Crystal	Symmetry	System	Method	Remark	Result	experimental value
SrLi2Ag	Cmcm	-	SOGGA	doubtful	DOS near E_F (about ±0.2 eV) 0.482 states/eV per atom	-
Sr4PSbICl	P-1, triclinic	P-1 order	r²SCAN	-	volume per atom 36 Å^3/atom	-
2H-Si	-	-	GGA-PBEsol	-	volume per atom 20 Å^3/atom	Si (Fd-3m): volume 20.02 Å³/atom (298 K, diffraction)
2H delafossite CuGaO2	-	-1% uniaxial strain along [0001]	GGA-PBEsol	doubtful	hole effective mass (harmonic mean over directions) 3.198 m_e	-
Cu4MgSn	C2/m, monoclinic	-	PET-MAD-S 1.6 (machine-learned potential)	-	volume per atom 14 Å^3/atom	-
HgMoO4	I41/a, tetragonal	-	rVV10	-	hole effective mass (harmonic mean over directions) 2.263 m_e; Voigt–Reuss–Hill shear modulus 13.79 GPa; modulus of elasticity (Hill average) 39.43 GPa; Poisson's ratio (Voigt–Reuss–Hill average) 0.429	-
Zr3Ti3GaBi2	P-62m, hexagonal	+0.8% biaxial strain in the (0001) plane	r²SCAN	-	volume per atom 21 Å^3/atom	-
bcc Pb	-	-0.5% uniaxial strain along [001]	MS2	-	calculated energy band gap 0.0 eV	unstrained Pb (phase not stated): band gap 0 eV (a metal, no gap)
CoAu2In	Pmmm, orthorhombic	-	SevenNet-0 (machine-learned potential)	-	bulk modulus B_0 115 GPa	-
ZnSnBi2	Pmmn, orthorhombic	+2% uniaxial strain along [001]	GGA-PBEsol	-	volume per atom 27 Å^3/atom	-
SrNi4O8	R-3m, rhombohedral	-	r²SCAN	-	formation energy -1.4 eV/atom	-
Cr3GaN	Cmcm, orthorhombic	on the lattice of Ti3GaN	MACE-MPA-0 (machine-learned potential)	-	Voigt–Reuss–Hill shear modulus 44.28 GPa; modulus of elasticity (Hill average) 104.2 GPa; Poisson's ratio (Voigt–Reuss–Hill average) 0.177; longitudinal sound velocity v_l (polycrystalline) 4.423 km s⁻¹; transverse sound velocity v_t of the polycrystalline aggregate 2.772 km s⁻¹; Debye temperature from elastic constants 378.8 K	-
MoNi3	Pmmn, orthorhombic	+1.6% biaxial strain in the (001) plane	r²SCAN	-	volume per atom 12 Å^3/atom	unstrained MoNi3 (Pmmn): volume 11.90 Å³/atom (diffraction)
Au2GeSe3	Cmc21	-	SevenNet-l3i5+D3(BJ) (machine-learned potential)	-	volume per atom 24 Å^3/atom	-
SrZrN2	I-42d, tetragonal	-	LAK	-	hole effective mass (harmonic mean over directions) 1.242 m_e	-
Co2Pb5	R-3m	on the lattice of Pt2Pb5	GGA-PBEsol	-	DOS near E_F (about ±0.2 eV) 0.871 states/eV per atom	-
FeGaIn	Pmmm, orthorhombic	spins alternating (010) planes	OFR2	-	calculated energy band gap 0.0 eV	-
SnSc2Te4	I-4m2, tetragonal	-	rev-vdW-DF2	-	a-axis lattice constant 6.014 Å; unit cell dimension c 11.93 Å; ρ 5.537 g/cm³; average nearest-neighbor distance 2.906 Å; shortest Sn–X distance (X any atom) 3.007 Å	-
Y4Hf3	I4/mmm, tetragonal	+3% biaxial strain in the (001) plane, other dimensions held	r²SCAN	-	calculated energy band gap 0.0 eV	-
V2WFe2	R-3m, rhombohedral	-	r2SCAN+SOC	doubtful	DOS near E_F (about ±0.2 eV) 0.490 states/eV per atom; maximum atom-resolved spin moment 2.488 μ_B; largest magnitude of the atomic orbital moment μ_L 0.056 μ_B	-
CH4N2Se	P-421m, tetragonal	+2% biaxial strain in the (001) plane	r2SCAN+D4	-	calculated energy band gap 3.7 eV	-
C6H8I4Hg2N2	P-1	-	r2SCAN+D4	without LO-TO splitting	maximum zone-center phonon frequency (no LO-TO splitting) 3157 cm⁻¹	-
C6H2Cl4	P21/c, monoclinic	-	MS-B86bl	-	calculated energy band gap 3.8 eV	-
Fe5Al3	Cmmm, orthorhombic	+0.75% uniaxial strain along [001]	GGA-PBEsol	-	a-axis lattice constant 5.601 Å; lattice parameter b 7.970 Å; unit cell dimension c 4.006 Å; ρ 6.690 g/cm³; average nearest-neighbor distance 2.421 Å; minimum first-shell distance around Fe 2.411 Å	-
L12-ordered Cu3Ag	-	-	GGA-PBEsol	-	Poisson's ratio (Voigt–Reuss–Hill average) 0.349; longitudinal sound velocity v_l (polycrystalline) 4.725 km s⁻¹; transverse sound velocity v_t of the polycrystalline aggregate 2.273 km s⁻¹; Debye temperature from elastic constants 325.1 K	-
Lu4FeCd3	P4/mmm, tetragonal	-	PET-OMat-S (machine-learned potential)	doubtful: it relaxed to a cell whose proportions differ from the given one's by over 8%	Voigt–Reuss–Hill shear modulus 25.65 GPa; modulus of elasticity (Hill average) 67.05 GPa; elastic constant C11 88.83 GPa; elastic constant C12 33.59 GPa; elastic constant C13 49.50 GPa; elastic constant C33 79.24 GPa	-
MgAl2SnO6	P-3m1, trigonal	-	rigid-ion Morse (force field)	doubtful: it relaxed to a cell whose proportions differ from the given one's by over 8%	bulk modulus B_0 149 GPa	-
CuGaTi2Se6	R3	-	MACE-MPA-0 (machine-learned potential)	without LO-TO splitting	maximum zone-center phonon frequency (no LO-TO splitting) 215 cm⁻¹	-
FeRh4In5	P4/mmm, tetragonal	-	GGA-PBEsol	doubtful	magnetic moment per atom 0.2 Bohr magnetons per atom	-
YBi	Pm-3m, cubic	-	HSE	doubtful: it includes the strain energy of another functional's geometry	formation energy -0.8 eV/atom	YBi (NaCl type, Fm-3m): formation enthalpy -44 kcal/mol
MgCo2	Fd-3m, cubic	-	r²SCAN	-	elastic constant C44 71.83 GPa; maximum atom-resolved spin moment 1.772 μ_B; Poisson's ratio (Voigt–Reuss–Hill average) 0.295; longitudinal sound velocity v_l (polycrystalline) 5.917 km s⁻¹; transverse sound velocity v_t of the polycrystalline aggregate 3.192 km s⁻¹; Debye temperature from elastic constants 448.7 K	-
NaSrLaBr6	P3, trigonal	-	evGW0@r2SCAN	-	calculated energy band gap 6.7 eV	-